## MgSb4O8 in P-1, triclinic
r²SCAN+D3(BJ)-ATM results
E_f: -1.50 eV per atom

## InAl3N4 in Pm
PET-OMAD-S (machine-learned potential) results
cell volume per atom: 11.6 A^3/atom

## Cd3MgS3Se in P3m1, trigonal, at p = 1 GPa
HSE06 results
calculated smallest direct gap: 2.047 eV

## Cu2Ba in Fd-3m, cubic, fixed BaPd2 cell
PBEsol results
D(E) averaged from about 0.2 eV below to about 0.2 eV above EF: 0.365 states/eV per atom
direction-averaged Drude plasma frequency: 2.632 eV
ρ × λ (directional average): 29.69 10⁻¹⁶ Ω m²

## In3HfN4 in Pm-3m, cubic, under biaxial strain of +1.6% in the (110) plane, other dimensions fixed
r2SCAN results
D(E) averaged from about 0.2 eV below to about 0.2 eV above EF: 0.270 states/eV per atom
strain energy Es: 8.071 meV per atom
average in-plane normal stress (+ tensile, − compressive): 6.186 GPa

## ZrCaN2 in P4/nmm, tetragonal
HSE06 results
calculated smallest direct gap: 2.557 eV

## 2H-SiC in P63mc, +4.5% shear strain between [1-100] and [11-20]
rev-vdW-DF2 results
strain energy Es: 13.03 meV per atom
shearing stress (τ): 8.874 GPa

## In5PSb4 in Imm2, orthorhombic
PBEsol results
cell volume per atom: 32.6 A^3/atom

## ZnMg4S2Te3 in R3m, rhombohedral
PBEsol results
E_f: -0.93 eV per atom

## Ga2TeSe in R3m
r²SCAN+D3(BJ) results
E_f: -0.52 eV per atom

## MgPtSi in F-43m
GW (G0W0 from PBE) results
D(E) averaged from about 0.2 eV below to about 0.2 eV above EF: 0.441 states/eV per atom
mean Fermi speed: 8.888 10⁵ m/s

## ThCs2Cl4IBr in Cm, monoclinic
r2SCAN results
cell volume per atom: 38.3 A^3/atom

## L10 titanium aluminide
RPA@r²SCAN results
E_f: -0.41 eV per atom
measured: formation enthalpy = -72.7 kJ/mol, or -0.377 eV per atom

## Sn5PbSe6 in C2/m, monoclinic
r2SCAN results
remark: without LO-TO splitting
maximum zone-center phonon frequency (no LO-TO splitting): 144 cm-1

## AlInSc2N4 in P3m1, trigonal, at p = 12 GPa
PET-OMAD-S (machine-learned potential) results
cell volume per atom: 12.0 A^3/atom

## Al2Ba2Se5 in P-3m1, trigonal
rVV10 results
C33: 79.64 GPa
C44: 25.49 GPa
Poisson's ratio (Voigt–Reuss–Hill average): 0.399

## Ni2LiSi in Fm-3m, cubic
r²SCAN-L results
D(E) averaged from about 0.2 eV below to about 0.2 eV above EF: 0.597 states/eV per atom
mean Fermi speed: 4.942 10⁵ m/s

## 1T-manganese diselenide
r²SCAN+rVV10 results
remark: without LO-TO splitting
maximum zone-center phonon frequency (no LO-TO splitting): 293 cm-1

## PbSnSeTe in Pmc21, orthorhombic
HSE06 results
calculated smallest direct gap: 0.826 eV

## Cd2Zr2Zn in I4/mmm
PBEsol results
cell volume per atom: 19.3 A^3/atom

## GaCa3N3 in P4/mmm, tetragonal
PET-MAD-S 1.6 (machine-learned potential) results
min. optical phonon freq. at Γ (imag. as negative): 111.9 cm-1

## LiInS2 (lithium indium sulfide) in R-3m, rhombohedral
PBEsol results
static relative permittivity: 22.5

## Hg4ZnS4Te in I-4, tetragonal
MACE-MPA-0 (machine-learned potential) results
min. optical phonon freq. at Γ (imag. as negative): 21.82 cm-1

## Hf3TaPt8 in Immm
r2SCAN results
E_f: -1.04 eV per atom